DFT results

Compound & Symmetry & Case & Method & Remark & Result & experimental value \\
\hline
rhombohedral B2NP & R3m & (11-20) facet, 5.8 Å film & PET-OMat-S (machine-learned potential) & - & surface formation energy 0.0 J/m^2 & - \\
monoclinic AgCu2Pd3Sn2 & Pm & - & DFT-PBE & - & a 5.018 Å; unit-cell parameter b 4.557 Å; c 5.720 Å; crystal density 10.05 g/cm^3; average nearest-neighbor distance ⟨dNN⟩ 2.747 Å; lattice angle β of the conventional cell 90.04 ° & - \\
Cu2Ti & - & thin film exposing the (001) face, about 9 Å thick (on the ordered crystal's own axes), with Ru for the outermost Cu & DFT-r2SCAN & - & WF 4.5 eV & - \\
CuAu-ordered AsGa2Sb & P-4m2 & - & PET-OMat-S (machine-learned potential) & - & θD^el 278.1 K & - \\
Sr2TiSnO6 & I4/m & (100) surface, 8.5 Å film & DFT-PBE & - & average nearest-neighbor distance ⟨dNN⟩ 2.054 Å; slab thickness d between the centres of the outermost atoms 7.897 Å; shortest nearest-neighbor distance 1.760 Å & - \\
tetragonal Pb4SSe2Te & I4/mmm & (100) facet, 9.2 Å film & r²SCAN+rVV10 & doubtful: it includes the strain energy of another functional's geometry & surface formation energy 0.4 J/m^2 & - \\
Ca2TiGeN4 & I-4 & - & DFT-PBEsol & - & theoretical band-gap energy 2.8 eV & - \\
orthorhombic Ag3Cu3Sn2 & Pmm2 & - & DFT-PBE & - & a 4.561 Å; unit-cell parameter b 5.930 Å; c 5.075 Å & - \\
tetragonal NiPt3Si4 & I4mm & neutral point defect V_Pt (6-fold site), 32-atom cell & DFT-PBE & - & density of electronic states g(E) within roughly 0.4 eV on either side of the Fermi level 0.268 states/eV per atom & - \\
monoclinic MgS3Zn2 & Cm & (010) facet, 11.5 Å film & HSE06@PBE & - & theoretical minimum direct band gap 3.901 eV & - \\
tetragonal SSiZr & P4/nmm & - & PET-OMAD-S (machine-learned potential) & - & atomic volume 17 Å³/atom & volume 16.95 Å³/atom (diffraction) \\
ScInGa2O6 & R3 & neutral Sc interstitial, 40-atom cell, from the pure elements & DFT-PBEsol & - & formation energy 1.6 eV & - \\
orthorhombic MgW & Cmmm & point defect Ag_Mg, under -1% of biaxial strain in the (010) plane, 1 in 18 & DFT-PBEsol & - & a 3.321 Å; unit-cell parameter b 4.245 Å; c 4.651 Å; mean dopant-site bond length (CN = 14) 2.951 Å; volume change per atom -0.259 % & - \\
ZrSSe & P3m1 & sheet, 5 layers & PBE+D3(BJ) & - & theoretical minimum direct band gap 1.142 eV & - \\
sulvanite Cu3NbSe4 & P-43m & Hf substituting for Nb, 1 in 4 & PET-OMat-S (machine-learned potential) & - & substitution energy -0.6 eV & - \\
RuCoAl4 & R-3m & (11-20) surface, 4.0 Å film & MS2 & - & density of electronic states g(E) within roughly 0.2 eV on either side of the Fermi level 0.530 states/eV per atom & - \\
orthorhombic Ag2Al2Cu & Immm & - & EAM (force field) & doubtful: it relaxed to a cell whose proportions differ from the given one's by over 8% & atomic volume 16 Å³/atom & - \\
trigonal Bi2GeSb2Te7 & P3m1 & point defect Sn_Sb (site 1 of 2), 1 in 6 & SevenNet-l3i5 (machine-learned potential) & doubtful: it includes the strain energy of another functional's geometry & substitution energy -0.3 eV & - \\
cuprite (Cu2O) & - & (111) facet, 9.7 Å film & DFT (LDA) & - & surface formation energy 1.1 J/m^2 & - \\
orthorhombic N2TiZr3 & Amm2 & (010) facet, 11.5 Å film & DFT (LDA) & - & density of electronic states g(E) within roughly 0.2 eV on either side of the Fermi level 0.841 states/eV per atom & - \\
alpha-F2Pb & Pnma & (010) facet, 9.6 Å film & PET-OMAD-S (machine-learned potential) & - & surface formation energy 0.4 J/m^2 & - \\
monoclinic Al3InO6 & Cm & neutral point defect V_O (next to 3 Al), 30-atom cell & DFT-PBEsol & - & average outward relaxation of the first-neighbor shell around the defect -0.077 Å; largest displacement magnitude among host-lattice atoms 0.150 Å & - \\
trigonal AlGa4InN6 & P3m1 & neutral point defect In_Ga (site 2 of 4), 36-atom cell, from the pure elements & DFT-PBE & - & formation energy 1.3 eV & - \\
rhombohedral AlInPSb & R3m & neutral point defect V_Al, 28-atom cell, from the pure elements & MACE-MPA-0+D3(BJ) (machine-learned potential) & - & formation energy 1.7 eV & - \\
orthorhombic CuO3Sr2 & Immm & (001) facet, 6.3 Å film & DFT-PBE & - & average nearest-neighbor distance ⟨dNN⟩ 2.162 Å; slab thickness d between the centres of the outermost atoms 3.904 Å; shortest nearest-neighbor distance 1.952 Å & - \\
trigonal CNNbTa & P3m1 & (11-20) facet, 6.0 Å film & DFT-r2SCAN & - & average nearest-neighbor distance ⟨dNN⟩ 2.077 Å; slab thickness d between the centres of the outermost atoms 4.469 Å; shortest nearest-neighbor distance 1.997 Å & - \\
zinc-blende GaP & - & (110) facet, 9.6 Å film & HSE06@PBE & - & ionization energy 5.8 eV & ionisation energy 5.98 eV (single crystal, (110) face, 1x1 surface) \\
rock-salt HRb & - & neutral point defect V_Rb, 32-atom cell, H-rich & DFT (LDA) & doubtful: it includes the strain energy of another functional's geometry & formation energy 2.9 eV & - \\
monoclinic Al2B3N5 & C2 & (100) facet, 9.4 Å film & HSE06@PBE & - & theoretical minimum direct band gap 5.033 eV & - \\
SnSiO4 & P-421m & (100) surface, 4.5 Å film & DFT-PBE & - & average nearest-neighbor distance ⟨dNN⟩ 1.702 Å; slab thickness d between the centres of the outermost atoms 4.064 Å; shortest nearest-neighbor distance 1.641 Å & - \\
rhombohedral AlInSb2 & R3m & (11-20) facet, 11.1 Å film & SevenNet-0 (machine-learned potential) & - & surface formation energy 0.4 J/m^2 & - \\
orthorhombic N2TiZr & Pmmn & (010) facet, 8.8 Å film & LDA (VWN) & doubtful: it includes the strain energy of another functional's geometry & surface formation energy 1.7 J/m^2 & - \\